Q: What does PBEsol give for CrCu2ScN [P4/mmm]?
A: The density of states within about 0.4 eV of the Fermi energy is 0.823 states/eV per atom and the spin polarization P close to the Fermi level is -6.55 %.

Task: estimate the r2SCAN result for Cd5Hg2S6Se [Imm2, orthorhombic] (+1% [100] uniaxial strain).
Answer: minimum optical phonon frequency ω_min at the Γ point (imaginary modes negative) 17.84 1/cm

Task: estimate the SOGGA result for FSSr [C2/m, monoclinic].
Answer: conduction-band effective mass 1.92 m_e

Task: estimate the PBEsol result for the barium tin telluride BaSn2Te3 [P-3m1, trigonal].
Answer: B0 41 GPa

Q: What does PBEsol give for the zinc hafnium oxide ZnHfO3 [R3c, rhombohedral] (under uniaxial strain of +1.5% in the [1-100] direction, other dimensions fixed)?
A: The E_strain is 2.393 meV atom⁻¹ and the applied uniaxial stress (σ > 0 for tension) is 4.408 GPa.

Task: estimate the r²SCAN+SOC result for the magnesium mercury zinc telluride MgHgZn2Te4 [I-4, tetragonal].
Answer: atomic volume 31.4 Å³ per atom

Q: What does PBEsol give for TiNbCN [P4/mmm]?
A: The elastic constant C13 is 136.9 GPa, the elastic constant C33 is 668.4 GPa, the elastic constant C44 is 167.2 GPa, the Poisson's ratio (Hill) is 0.233, the polycrystalline longitudinal sound velocity is 9.212 km s⁻¹ and the S-wave velocity of the polycrystalline material is 5.438 km s⁻¹.
As measured, TiNbCN (alloy, Fm-3m) has a Poisson's ratio of 0.22 (sound velocity).

Q: What does PET-OMat-S+D3(BJ) (machine-learned potential) give for S2Se4Zr3 [R3, rhombohedral]?
A: The shear modulus (VRH average) is 27.69 GPa, the VRH-averaged elastic modulus E is 67.61 GPa, the elastic constant C11 is 116.8 GPa, the elastic constant C12 is 25.65 GPa, the elastic constant C13 is 12.88 GPa and the elastic constant C33 is 54.83 GPa.

Task: estimate the HSE06 result for the cesium zinc thallium fluoride CsZnTlF4 [I4mm, tetragonal].
Answer: conduction-band effective mass 0.59 m_e

Task: estimate the TM result for CuAu-I-type MnPd (-0.75% [110] uniaxial strain).
Answer: atomic volume 14.3 Å³ per atom
In experiments on unstrained MnPd (P4/mmm), the volume is 14.84 Å³/atom (diffraction).

Task: estimate the HISS result for KNaS4ScY [P2/m, monoclinic].
Answer: calculated direct band gap 3.494 eV

Task: estimate the PBEsol+DMFT result for Ta6VCr2Co3 intermetallic [Immm, orthorhombic].
Answer: maximum long-time d-shell magnetic moment in the paramagnetic phase 0.580 μB, maximum short-time (τ = 0) d-shell moment 1.784 μB and quasiparticle mass renormalization 1.642

Task: estimate the PET-OMat-S (machine-learned potential) result for Li2GeSTe2 [P3m1].
Answer: elastic constant C11 51.08 GPa, elastic constant C12 58.03 GPa, elastic constant C13 17.98 GPa, elastic constant C33 57.74 GPa and elastic constant C44 19.33 GPa

Task: estimate the BEEF-vdW result for SeTe5Zr3 [R3, rhombohedral] (cell parameters taken from Pt3Te5Se).
Answer: calculated band gap Eg 0.00 eV

Q: What does r2SCAN give for α-O7V2Zn2 (biaxially strained by +2% in the (001) plane)?
A: The atomic volume is 13.5 Å³ per atom.
When unstrained O7V2Zn2 (C2/m) is measured, the volume is 12.71 Å³/atom (diffraction).

Task: estimate the HISS result for Ga2AlAs3 [F222].
Answer: density of states within about 0.4 eV of the Fermi energy 0.268 states/eV per atom